How well do first-principles methods describe Zr4Ru2N (Fd-3m)?

Lattice constant a: calculated: GGA-PBEsol 12.26 Å; r²SCAN 12.37 Å | experiment: 12.3 Å (powder, X-ray diffraction)